Simulation summary

Compound & Space group & System & lab value & Theory & Volume [Å^3/atom] \\
\hline
Al$_6$CdZn$_2$W$_3$ & Fmmm, no. 69 & - & - & vdW-DF3-opt2 & 15.2 \\
strontium zirconium trioxide & Pnma, no. 62 & -1% biaxial strain in the (001) plane & unstrained SrZrO3 (Pnma): volume 13.79 Å³/atom (diffraction) & r2SCAN+D3(BJ)-ATM+SOC & 13.6 \\
Cu$_2$PtNiSr$_4$P$_4$ & Imm2, no. 44 & - & - & GGA-PBEsol & 20.2 \\
ordered Sn$_{0.5}$Ge$_{0.4}$Si$_{0.1}$ & R3m, no. 160 & - & - & HISS & 28.1 \\